Simulation summary

PBEsol gives CaCuO2 (P4/mmm) (-3% biaxial strain in the (100) plane) a lattice constant c of 3.059 Å, a density of 5.094 g/cm³, a mean distance to the nearest neighbour of 2.015 Å, a shortest distance from Ca to its first shell of neighbours of 2.404 Å, a longest distance from Ca to its first shell of neighbours of 2.477 Å and a strain normal to the (100) plane of 1.896 %. In the lab, unstrained CaCuO2 (tetragonal, P4/mmm) shows a = 3.85, c = 3.16 Å.
rev-vdW-DF2 predicts that Ge2Ga2Te5 (P-3m1, #164) (remark: doubtful) has a lattice constant c of 16.51 Å.
PBEsol predicts that Ga2AlSb3 (P3m1, #156) (biaxially strained by +1% in the (10-10) plane) has a lattice constant c of 21.56 Å, a density of 5.053 g/cm³, a mean distance to the nearest neighbour of 2.653 Å, a shortest distance from Sb to its first shell of neighbours of 2.649 Å, a longest distance from Sb to its first shell of neighbours of 2.694 Å and a strain normal to the (10-10) plane of -0.581 %.
PBE gives Hf3Zr3TiN7 (I4mm, #107) (biaxially strained by -2.4% in the (100) plane) a lattice constant c of 30.90 Å, a density of 10.06 g/cm³, a mean distance to the nearest neighbour of 2.181 Å, a shortest distance from Zr to its first shell of neighbours of 2.136 Å, a longest distance from Zr to its first shell of neighbours of 2.272 Å and a strain normal to the (100) plane of 1.653 %.
PBEsol predicts that SiO2 (I41/amd) (+3% biaxial strain in the (100) plane) has a lattice constant c of 8.725 Å, a density of 3.681 g/cm³, a mean distance to the nearest neighbour of 1.769 Å, a shortest distance from Si to its first shell of neighbours of 1.768 Å, a longest distance from Si to its first shell of neighbours of 1.841 Å and a strain normal to the (100) plane of -1.556 %. As measured, unstrained SiO2 (hexagonal) has a density of 2650 kg/m³ (298 K).
PBE predicts that Pb2SSe (R-3m, #166) (biaxially strained by -1.2% in the (10-10) plane) has a lattice constant c of 20.90 Å, a density of 7.746 g/cm³, a mean distance to the nearest neighbour of 3.018 Å, a shortest distance from Se to its first shell of neighbours of 3.079 Å, a longest distance from Se to its first shell of neighbours of 3.088 Å and a strain normal to the (10-10) plane of 1.052 %.
PBE gives Cd3STe2 (I-4m2, #119) (biaxially strained by -1% in the (100) plane) a lattice constant c of 18.77 Å, a density of 5.415 g/cm³, a mean distance to the nearest neighbour of 2.715 Å, a shortest distance from S to its first shell of neighbours of 2.608 Å, a longest distance from S to its first shell of neighbours of 2.622 Å and a strain normal to the (100) plane of 0.905 %.
PBE predicts that MgZn3O4 (I-42m) (+1.5% biaxial strain in the (100) plane) has a lattice constant c of 9.364 Å, a density of 4.776 g/cm³, a mean distance to the nearest neighbour of 1.997 Å, a shortest distance from O to its first shell of neighbours of 1.991 Å, a longest distance from O to its first shell of neighbours of 2.009 Å and a strain normal to the (100) plane of -2.247 %.
PBEsol gives TiIn3O6 (R3, #146) ([11-20] axis strained uniaxially by +2.4%) a lattice constant c of 14.16 Å, a density of 6.571 g/cm³, a mean distance to the nearest neighbour of 2.052 Å, a shortest distance from In to its first shell of neighbours of 2.126 Å, a longest distance from In to its first shell of neighbours of 2.376 Å and a mean transverse strain of -0.901 %.
PBEsol predicts that Ti2CoCu (P4/mmm) (-2% uniaxial strain along [100]) has a lattice constant c of 2.993 Å, a density of 6.859 g/cm³, a mean distance to the nearest neighbour of 2.564 Å, a shortest distance from Ti to its first shell of neighbours of 2.564 Å, a longest distance from Ti to its first shell of neighbours of 2.594 Å and a mean transverse strain of 0.772 %.
r²SCAN+rVV10 gives B2O3 (R-3c, #167) (remark: doubtful: two programs disagree under rev-vdW-DF2) a lattice constant c of 17.49 Å.
PBEsol predicts that hcp Ag (P63/mmc) (+1.2% biaxial strain in the (10-10) plane) has a lattice constant c of 4.736 Å, a density of 10.62 g/cm³, a mean distance to the nearest neighbour of 2.851 Å, a shortest distance from Ag to its first shell of neighbours of 2.851 Å, a longest distance from Ag to its first shell of neighbours of 2.905 Å and a strain normal to the (10-10) plane of -1.336 %. When unstrained Ag (Fm-3m) is measured, the density is 10524 kg/m³ (293 K, purest). When unstrained Ag (P63/mmc) is measured, a = 2.93, c = 4.79 Å (diffraction).